First-principles data

compound; space group; case; method; remark; result; experiment
aluminum antimonide (AlSb); -; -3% strain along [111], no Poisson relaxation; GW (G0W0@PBE); -; computed lowest direct bandgap 2.010 eV; unstrained AlSb (zincblende, F-43m): smallest direct gap 2.39 eV (at zone centre, extrapolated to 0 K)
rutile hafnium oxide; -; (001) in-plane biaxial strain of +0.8%; LDA; -; CBM effective mass 0.71 m0; -
Cd2HgS3; I-4m2; (001) in-plane biaxial strain of -1%; PET-OMat-S+D3(BJ) (machine-learned potential); without LO-TO splitting; top zone-centre optical mode 284 cm^-1; -
AuAg12In3; Pmmm; +1.6% strain along [010], no Poisson relaxation; PET-OMAD-S (machine-learned potential); -; "strain energy per atom 1.890 meV per atom; applied uniaxial stress (σ > 0 for tension) 2.167 GPa"; -
TiRuP; P-62m; under an applied pressure of 2 GPa; PBEsol; -; DOS within ~0.2 eV of E_F 0.743 states/eV per atom; -
La2NiAlO6; P4/mmm; -; r²SCAN; doubtful; maximum site-projected spin moment 0.500 Bohr magnetons; -
M'-YTaO4; P2/c; -0.8% biaxial strain in the (001) plane; HSE06@PBE; -; computed lowest direct bandgap 6.331 eV; unstrained YTaO4 (C2/c): band gap 5.0 eV (transmittance)
Li2CdSiSe4; I-4; (001) in-plane biaxial strain of +1.2%; PBEsol; -; "hole effective mass m_h* harmonically averaged over directions 0.838 m0; strain energy per atom 0.613 meV per atom; mean in-plane stress (negative in compression) 0.361 GPa"; -
ordered Hg0.5Zn0.5Se; P3m1; (0001) in-plane biaxial strain of +0.5%; r²SCAN; -; "strain energy per atom 0.326 meV per atom; mean in-plane stress (negative in compression) 0.458 GPa"; -
ordered Cd0.25Hg0.75Cl2; P-42m; -; PBE+D3(BJ); -; volume per atom 27.9 A^3/atom; -
silicon disulfide (SiS2); P21/c; (100) in-plane biaxial strain of +1%; B3LYP; -; computed lowest direct bandgap 4.666 eV; -
RbBaInP2; P-4m2; -; PBEsol; -; volume per atom 39.0 A^3/atom; -
RbAgO; I4/mmm; (100) in-plane biaxial strain of -1.5%; GLLB-SC; -; computed lowest direct bandgap 3.591 eV; -
2H-tungsten diselenide; -; -3.6% strain along [0001], no Poisson relaxation; GW (G0W0@PBE); doubtful; computed bandgap 0.95 eV; unstrained WSe2 (P63/mmc): band gap 1.22 eV (indirect)
Be3Zn3S4Se2; Cm; +1% strain applied along the [001] axis; PBE; -; CBM effective mass 0.22 m0; -
cubic zinc sulfide; -; +1% (001) biaxial strain, out-of-plane dimension fixed; CHGNet 0.3.0 (machine-learned potential); -; frequency of the lowest Γ-point optical mode (negative values denote imaginary frequencies) 233.9 cm^-1; -
YInGa2Al2N6; Cm; -; LDA; -; volume per atom 12.5 A^3/atom; -
AgC6; P6/mmm; -; r²SCAN+SOC; -; volume per atom 13.9 A^3/atom; -
La3InSi; Pm-3m; -; PBE; -; bulk modulus B 37 GPa; -
ordered W0.6Mo0.4N; Amm2; -; PET-OMat-S (machine-learned potential); -; bulk modulus B 356 GPa; -
ordered Ta0.5Nb0.5Sb; Imm2; -; LDA; -; frequency of the lowest Γ-point optical mode (negative values denote imaginary frequencies) 107.5 cm^-1; -
InGa3Al2N6; Cm; -; PET-OMat-S (machine-learned potential); -; "modulus of rigidity (Hill average) 100.9 GPa; VRH-averaged elastic modulus E 251.6 GPa"; -
AuAlSSe; Cc; constrained to the AgAlSSe lattice; r²SCAN; -; CBM effective mass 0.41 m0; -
InVO3; R3c; -3.6% strain applied along the [0001] axis; LAK; -; "DOS within ~0.2 eV of E_F 0.129 states/eV per atom; spin polarization near the Fermi level 98.85 %; maximum site-projected spin moment 1.826 Bohr magnetons"; -